DFT results

phonons at Γ and the response to a field (r2SCAN+rVV10) gives rhombohedral CdAlSbTe [R3m, No. 160] an ε_static as supplied to AMSET of 11.2 and an effective polar phonon frequency in energy units of 23 meV.
DFT (r2SCAN) predicts that monoclinic Zr3Ta2C5 [C2/m, No. 12] has a G-modulus of 204 GPa and a modulus of elasticity in tension of 490 GPa.
DFT (r2SCAN) predicts that tetragonal Cu4ZrTe4 [I-42m, No. 121] has a mass per unit volume of 6.36 g/cm^3, a formation energy ΔEcp relative to the most competing phases of 41 meV per atom and a cohesive energy of the solid of 3.76 eV/atom.
r2SCANh, of the electrons alone, at long wavelengths gives rhombohedral Mg4HgS5 [R3m, No. 160] a birefringence of 0.056 and a real part of the refractive index of 2.076.
DFT (r2SCAN) gives monoclinic ZnAs2 a formation energy of -0.2 eV/atom. In the lab, it shows a formation enthalpy of -73.61 kJ/mol (emf of a molten-salt cell).
hybrid DFT (HSE06) gives alpha-Cu(IO3)2 (remark: without scattering by spins) an a-axis lattice thermal conductivity at room temperature (BTE, HSE06) of 1.44 W/mK, a phononic thermal conductivity κph parallel to the crystallographic b axis at room temperature from the BTE at the HSE06 level of 0.95 W/mK, a κL,c (300 K, BTE, HSE06) of 1.38 W/mK, an isotopically pure mean κL at room temperature (HSE06, BTE) of 1.28 W/mK and a lattice thermal conductivity along the most conductive direction at room temperature from the Boltzmann transport equation with HSE06 of 1.78 W/mK.
G0W0@r2SCAN (with r2SCAN's spin-orbit coupling added) gives monoclinic AsSe2 [P21, No. 4] a calculated minimum direct band gap (G0W0+SOC) of 1.58 eV and a calculated energy of the minimum direct gap above Eg in G₀W₀ with SO coupling of 0.05 eV.
hybrid DFT (HSE06) predicts that monoclinic SnO(SO4) [C2/c, No. 15] has an average volume per atom of 13 Å^3/atom.
DFT (r2SCAN) predicts that monoclinic FeGe [C2/m, No. 12] has a magnetic moment per atom of 1.1 μB/atom. In experiments on FeGe (cubic B20, P213), the saturation moment per atom is 0.5 μB.
r2SCAN+U gives monoclinic BaCo2Si2O7 [C2/c, No. 15] a bulk modulus B0 of 66 GPa.
DFT (r2SCAN) gives orthorhombic Sc4Pd2In5 (1 1 0) [Pbam, No. 55] a surface energy per unit area of 1.1 J/m2.
Boltzmann equation in PET-OMat, on a structure that the potential relaxed and DFT didn't predicts that monoclinic Na2CuFeO4 [P2/m, No. 10] (temperature: 300) has a mean ratio of phonon linewidth to phonon frequency at room temperature from the Boltzmann equation with MLIP force constants of 1.94 %, a coherence fraction κC/κL at room temperature (MLIP, BTE) of 4.44 %, a MLIP-BTE ratio of four-phonon to total scattering for heat-conducting modes at room temperature of 7.1 % and a Λ at κ_cum/κL = 0.5 (MLP-based phonon BTE, 300 K) of 14.0 nm.
r2SCAN+rVV10 gives monoclinic Ag3Pb2Cl7 [Cm, No. 8] a magnetic moment per atom of 0.0 μB/atom.
DEVSIM, from AMSET on HSE06's bands predicts that rhombohedral ScInO3 [R-3, No. 148] (carriers: holes, level: amset-hse06, length: 16, thickness: 5, oxide: 1, gates: 2, supply: 0.7, off: -8) has a pFET on-current Ion of 258 μA/μm.
phonons alone in r2SCAN, at 300 K gives hexagonal Y4InN3 [P63/mmc, No. 194] a r2SCAN electron mean free path at room temperature, including any spin-orbit correction of 9.7 nm and a ρph(300 K) of 28.96 μΩ cm.
G0W0@r2SCAN predicts that rhombohedral ScInF6 [R-3, No. 148] has a G0W0 onset of fast impact ionisation for electrons of 12.97 eV, a calculated Eg (G0W0, as used in the ionization rates) of 10.42 eV and a G0W0 quasiparticle lifetime of electrons 15 eV above the conduction band minimum of 5.53 fs.